| compound | space group | case | experimental value | functional | atomic volume [A^3/atom] |
|---|---|---|---|---|---|
| Cd5SSeTe3 | R3m | +4.5% biaxial strain in the (0001) plane | - | HSE06 | 33.7 |
| C7H6N4S | P-1 | at 0.5 GPa | C7H6N4S (P-1) at ambient pressure: volume = 11.13 Å³/atom (100 K, diffraction) | rVV10 | 10.2 |
| C8H4N2S2 | P21/c | - | volume = 11.69 Å³/atom (153 K, diffraction) | rVV10 | 11.5 |
| Pt4Ni3PdAu4Al4 | No. 107 | - | - | PET-OMat-S (machine-learned potential) | 14.7 |